Simulation summary

monoclinic C14H10 in #4, under 1.5 GPa pressure by optB88-vdW -> volume per atom 8.5 Å³ per atom; vs experimental value: C14H10 (P21) at ambient pressure: volume 10.09 Å³/atom (diffraction)
orthorhombic Se in #20, ε = +1% along [100], all other strain components zero by CAM-B3LYP -> calculated direct gap Eg,dir 4.794 eV; vs experimental value: unstrained Se (P3221): smallest direct gap 1.95 eV (at an unstated temperature)